MgH2MoO5 (P-1), +2% uniaxial strain along [001] by PBE0@PBE -> computed band-gap energy 6.6 eV
Al5ScN6 (C2/m), +2% uniaxial deformation along [010] by LDA (VWN) -> harmonic average of the effective mass of holes over crystal directions 0.584 m_0
Mo4S2Se3Te3 (P3m1) by r²SCAN+rVV10 -> lowest zone-center optical phonon frequency (negative if imaginary) 16.46 cm-1
AgCrS2 (silver chromium disulfide) (R3m) by PBEsol -> largest single-site spin moment (m_max) 2.621 Bohr magnetons; vs measured: ordered moment = 2.66 μB (for Cr, 1.5 K, neutron powder diffraction)
AlCuNBr (I212121), (001)-plane biaxial strain: +0.8% by PBEsol -> volume 16 Å^3/atom
Pb4S3Se (Fmmm) by PBEsol0 -> computed band-gap energy 1.5 eV
Ba3NBi (Pm-3m) by PBE -> computed band-gap energy 0.0 eV
Mg6SeTe5 (Cm) by PBEsol -> average distance from the Mg site to its 4 nearest neighbors 2.753 angstrom
Pb2SbVO6 (Amm2), +2.25% biaxial strain in the (100) plane by PET-MAD-S 1.6 (machine-learned potential) -> strain energy 3.599 meV/atom, average in-plane normal stress (+ tensile, − compressive) 1.428 GPa
SbB3N4 (Pmm2) by LDA (remark: doubtful: it includes the strain energy of another functional's geometry) -> formation energy from the elements -0.3 eV/atom
RhHfGe (P-62m), (0001)-plane biaxial strain: +1.5% by r²SCAN -> electronic density of states near the Fermi level (within about 0.2 eV) 0.656 states/eV per atom, strain energy 4.595 meV/atom, average in-plane normal stress (+ tensile, − compressive) 3.100 GPa
Ru5Pt3 (P-6m2), +1% biaxial strain in the (0001) plane by MACE-MPA-0 (machine-learned potential) -> volume 15 Å^3/atom
InSbSeTe2 (R3m) by rev-vdW-DF2 -> volume 30 Å^3/atom
Mn3CoLi2O8 (R3m), (0001)-plane biaxial strain: +1% by PBEsol+U -> net spin moment 0.4 μB/atom
PbZrBa2O6 (P4/mmm), [001] axis strained by +3%, remaining dimensions unchanged by GLLB-SC (remark: doubtful) -> harmonic average of the effective mass of holes over crystal directions 0.635 m_0
antifluorite dilithium telluride (Fm-3m), -1.5% uniaxial deformation along [001] by PBEsol -> strain energy 0.613 meV/atom, uniaxial normal stress (compression negative) -0.579 GPa
NbTaO5 (Pm), [100] axis strained by +2%, remaining dimensions unchanged by rev-vdW-DF2 -> computed smallest direct gap 2.665 eV
PbHfO3 (P4mm) by LDA -> relative energy vs. the Pm-3m polymorph -31.31 meV/atom
BiAgK2Sb2 (P-4m2) by RPBE (remark: without LO-TO splitting) -> highest-frequency Γ mode without LO–TO splitting 117 cm-1
Cu2GaInSe4 (I-4), +2.4% biaxial strain in the (001) plane, other dimensions held by PBEsol -> ⟨dNN⟩ 2.459 angstrom, minimum first-shell distance around Ga 2.480 angstrom, first-shell Ga bond distance (max.) 2.480 angstrom
SiGe (P3m1), (0001)-plane biaxial strain: +1.5% by PET-OMAD-S (machine-learned potential) -> strain energy 5.024 meV/atom, average in-plane normal stress (+ tensile, − compressive) 2.476 GPa
Sn5Si7 (Cm), (001)-plane biaxial strain: +2% by LDA -> electronic density of states near the Fermi level (within about 0.4 eV) 0.095 states/eV per atom
Bi2Se2Te, two-dimensional (2D) nanosheet, strained -1.5% along both in-plane axes by HSE06@PBE -> ionization potential (IP) 6.2 eV
B2 nickel monoaluminide, lattice parameters set to RuAl values by LDA -> largest single-site spin moment (m_max) 0.000 Bohr magnetons, Hill-averaged Poisson ratio 0.273, polycrystalline longitudinal elastic wave velocity vl 5.581 km s⁻¹, isotropic aggregate VS 3.118 km s⁻¹, θD from the mean sound velocity 440.7 K; vs measured: unstrained NiAl (Pm-3m): Poisson's ratio = 0.313 (298 K)